Computed values

We ran PBEsol on cubic InAs (F-43m) (+1.2% equibiaxial strain in (111)) (remark: without LO-TO splitting) and found that its highest zone-center phonon frequency is 207 cm-1. As measured, unstrained InAs (zincblende, F-43m) has a highest zone-centre phonon of 217.4 cm⁻¹ (300 K, polarized micro-Raman).

When trirutile MgTa₂O₆ (at 12 GPa) is calculated with HSE06@PBE, the calculated band gap is 4.96 eV. In the lab, MgTa2O6 (P42/mnm) at ambient pressure shows a band gap of 4.28 eV (absorption edge in optical transmission).

We ran PBEsol on Ag₅NS₄Cl₂ (Amm2) and found that its transverse speed of sound in a polycrystal is 1.595 km/s and its elastic Debye temperature is 201.4 K.

When WVO4 (Immm) is calculated with PBEsol, the net magnetic moment is 0.00 μB/atom.

We ran PBEsol on ordered Ga₀.₇₅Al₀.₂₅N (Cm) and found that its calculated band gap is 2.27 eV. In the lab, Ga0.75Al0.25N (alloy) shows an optical gap of 4.2 eV (film, nanostructure, 10 K, approximate absorption edge, waveguide layer in GaN quantum dot heterostructure, photoluminescence excitation).

When ordered InTe₀.₅Se₀.₂₅S₀.₂₅ (P3m1) (+1.5% equibiaxial strain in (0001), other strain components zero) is calculated with HSE06@PBE, the calculated smallest direct gap is 0.425 eV.

We ran PET-OMat-S (machine-learned potential) on KLaSiS₄ (P2₁/m) (+1.2% equibiaxial strain in (001)) and found that its energy relative to the unstrained cell is 1.335 meV/atom and its mean in-plane stress, positive in tension is 0.642 GPa.

When AuBr (Fm-3m) is calculated with r²SCAN+D3(BJ), the density of states within about 0.2 eV of the Fermi level is 0.276 states/eV per atom and the mean Fermi velocity is 4.071 10⁵ m/s.

When InGa₃Al₂Sb₆ (Cm) is calculated with PBE, the calculated smallest direct gap is 0.333 eV.

When ordered In₀.₅Sc₀.₅N (P4/mmm) is calculated with PBEsol, the lowest optical phonon at the zone centre (negative if imaginary) is 150.2 cm⁻¹.

When cubic SrRuO₃ (at 12 GPa) is calculated with r2SCAN (remark: not the ground state), the density of states within about 0.2 eV of the Fermi level is 0.222 states/eV per atom, the spin polarisation near the Fermi level is -62.29 % and the largest spin moment on one atom is 1.453 μB. In the lab, SrRuO3 (perovskite, Pnma) at ambient pressure shows an ordered moment of 1.4 μB (for Ru, neutron diffraction).

When Pt₂Ge (P6₃/mmc) (at 15 GPa) is calculated with SCAN, the density of states within about 0.2 eV of the Fermi level is 0.584 states/eV per atom.

We ran WC on face-centered cubic Cu and found that its density of states within about 0.2 eV of the Fermi level is 0.305 states/eV per atom and its mean Fermi velocity is 10.87 10⁵ m/s.

We ran PBEsol on V₂GeO₄F₂ (Pnma) and found that its volume is 11.2 Å³/atom. Experiment gives it a volume of 11.33 Å³/atom (diffraction).

We ran PBE on Sc₂Ni₂₁B₆ (Fm-3m) and found that its formation energy is -0.38 eV/atom.

We ran r²SCAN+D3(BJ) on YSc₂InN₄ (I-4m2) (+1.5% equibiaxial strain in (001)) and found that its calculated smallest direct gap is 1.149 eV.

When a sheet of ZrPtS2Se2 (+4.5% uniaxial strain along a shortest lattice vector, other dimensions held) is calculated with MS2 (remark: doubtful), the ionization energy is 6.14 eV.

When Hf₂Zr₃CN₄ (I4mm) (uniaxial ε_[110] = +2%, ε_⊥ = 0) is calculated with revTPSS, the density of states within about 0.2 eV of the Fermi level is 0.308 states/eV per atom.

When CaMgCl4 (C2/m) (+2% uniaxial strain along [010], other dimensions held) is calculated with r²SCAN0 (remark: doubtful: it includes the strain energy of another functional's geometry), the energy relative to the unstrained cell is -0.014 meV/atom.

We ran LDA+U on Li₂NiW₂O₈ (P-1) and found that its net magnetic moment is 0.15 μB/atom.

We ran MACE-MPA-0 (machine-learned potential) on ScTaO₄ (I-4m2) and found that its lowest optical phonon at the zone centre (negative if imaginary) is 93.37 cm⁻¹.

When NbW₃Se₈ (P-6m2) (+3% equibiaxial strain in (0001), other strain components zero) is calculated with rVV10, the calculated band gap is 0.00 eV.

We ran HSEsol on SnSi4C5 (I-4m2) (at 5 GPa) and found that its calculated band gap is 1.90 eV.

When Ba₂BiVO₆ (P4/mmm) is calculated with r2SCAN, the density of states within about 0.2 eV of the Fermi level is 0.167 states/eV per atom, the spin polarisation near the Fermi level is 63.66 % and the largest spin moment on one atom is 0.639 μB.